Calculated properties

Within DFT (LDA), Rh₂AuGe (P4/mmm) (remark: doubtful: it includes the strain energy of another functional's geometry) is found to have an E_form of -0.10 eV atom⁻¹.

Within r²SCAN+rVV10, SrPdZnGa (R3m) (remark: doubtful: it includes the strain energy of another functional's geometry) is found to have an E_form of -0.54 eV atom⁻¹.

Ti2Ag (I4/mmm) was studied in DFT-r2SCAN, where its E_form equals -0.05 eV atom⁻¹. Measurements on Ti2Ag (I4/mmm) find a formation enthalpy of -6.901 kJ/mol (powder, direct synthesis calorimetry).

Within DFT-r2SCAN, Fe₃SnAl₂ (P4/mmm) (remark: doubtful: it relaxed to a cell whose proportions differ from the given one's by over 8%) is found to have an E_form of 0.07 eV atom⁻¹.

Within BEEF-vdW, ScIrCoGa (F-43m) is found to have an E_form of -0.62 eV atom⁻¹.

In3AlN2As2 (Cm) was studied in DFT-r2SCAN, where its E_form equals -0.17 eV atom⁻¹.

BaLa₂Ga₃ (P4/mmm) was studied in BLYP, where its E_form equals -0.48 eV atom⁻¹.

ZrTiRuN₃ (P312) was studied in PET-OMat-S (machine-learned potential), where its E_form equals -0.97 eV atom⁻¹.